DFT results

PBEsol predicts that ordered Hf0.25Zr0.75O2 in Immm (remark: doubtful) has a mean electron effective mass of 0.82 electron masses.
PBE+D3(BJ) predicts that 1T-hafnium diselenide (under biaxial strain of -1% in the (0001) plane) has a strain normal to the (0001) plane of 0.376 %.
PBEsol predicts that rock-salt yttrium monosulfide in Fm-3m has a volume of 20 Å³ per atom. Experimentally, it has a volume of 20.65 Å³/atom (diffraction).
PBEsol gives alpha′-Ag3In a volume of 18 Å³ per atom. In experiments on it, the volume is 17.79 Å³/atom (diffraction).
PBEsol gives TlAuNBi in R3m (at 3 gigapascals) a lattice constant a of 3.479 Å, a lattice constant c of 25.09 Å, a density of 11.83 g/cm³, a mean distance to the nearest neighbour of 2.334 Å and a mean distance from the Bi site to its first shell of neighbours of 2.815 Å.
r2SCAN+rVV10 predicts that NbPtS2Se2 in C2/m has a volume of 22 Å³ per atom.
PBEsol predicts that Sr4Te3Se in Pm-3m has a computed band gap of 1.6 eV.
r²SCAN predicts that a freestanding sheet of SnSeTe (remark: without LO-TO splitting) has a highest zone-center phonon frequency of 219 cm⁻¹.
MACE-MPA-0 (machine-learned potential) predicts that Pb2TaSnO6 in P4/mmm has a formation energy of -1.9 eV per atom.
r²SCAN gives Cs2Pb2Br3I3 in Pmmm (at 2 GPa) a mean electron effective mass of 0.15 electron masses.
PBE gives AuAgZn6 in R-3m (at 7.5 gigapascals) a density of states within about 0.2 eV of the Fermi level of 0.190 states/eV per atom.
r2SCAN+rVV10 gives NbMoS3Se in P3m1 (+3.6% biaxial strain in the (0001) plane) a density of states within about 0.2 eV of the Fermi level of 0.466 states/eV per atom.